Simulation summary

* NbVAu2 (space group P4/mmm, tetragonal): DFT-HSE06 calculated band gap 0.00 eV
* Ca4AsSeSCl (space group I-4m2, tetragonal), under uniaxial strain of +1% in the [100] direction, other dimensions fixed: DFT (LDA) calculated band gap 1.29 eV
* InGaAsBi (space group P3m1): HSE12s calculated band gap 0.00 eV
* CdAs2O6 (cadmium metaarsenate) (space group P-31m, trigonal): DFT-HSE06 calculated band gap 3.95 eV
* AgAsO3 (space group C2/m, monoclinic): r2SCAN+D4 calculated band gap 0.81 eV
* Ga2Al2BP5 (space group R3m, rhombohedral): mBJ calculated band gap 1.56 eV
* MgBiSbF12 (space group P1, triclinic), +3% (001) biaxial strain, out-of-plane dimension fixed: HSE12 calculated band gap 5.62 eV
* KRb2Ag3Sb2 (space group R-3m): DFT-HSE06 calculated band gap 1.83 eV
* Li6ZrSn (space group Amm2, orthorhombic), in the Mg6ZrSn lattice: DFT-HSE06 calculated band gap 0.00 eV
* N (space group P63/mmc), at 0.5 GPa: HSE06+D3 calculated band gap 9.01 eV [experiment: N2 (Pa-3): optical gap = 8.5 eV (film, 6 K, VUV absorption)]
* MgCdZn3S5 (space group R3m, rhombohedral), under uniaxial strain of +2% in the [1-100] direction, other dimensions fixed: r2SCANh calculated band gap 2.83 eV
* Tl2MoO2S2 (space group C2/c, monoclinic): HSE12s calculated band gap 2.94 eV
* SrTiNb2O8 (space group C2/m, monoclinic), in the SrGeNb2O8 lattice: DFT-PBEsol calculated band gap 2.84 eV
* MoWF10 (space group P-1): BEEF-vdW (remark: doubtful: so small a gap may close between the k-points) calculated band gap 0.08 eV
* cubic diamond (carbon), -1.5% uniaxial strain parallel to [110]: v2-sregTM calculated band gap 4.02 eV [experiment: unstrained C (diamond, Fd-3m): band gap = 5.4 eV (0 K)]
* SrAs2O6 (space group C2/m): DSH calculated band gap 5.81 eV
* Cs2HfF6 (space group P-3m1): DFT-HSE06 calculated band gap 9.38 eV
* WMoRu5Cu (space group Amm2): HISS+SOC calculated band gap 0.00 eV
* LuInOSe2 (space group P4/nmm): DSH calculated band gap 1.59 eV
* LaMnSbO6 (space group P312, trigonal): optB86b-vdW+U calculated band gap 2.41 eV
* InHf2Ti (space group P4/mmm, tetragonal): DFT (LDA) calculated band gap 0.00 eV
* SeO2 (space group Fdd2): r2SCAN+D4 calculated band gap 3.06 eV
* SrCo2GeP (space group I4mm, tetragonal): PBEsol+DMFT calculated band gap 0.00 eV
* InGa2AlP2As2 (space group Cm, monoclinic): DFT-r2SCAN calculated band gap 1.37 eV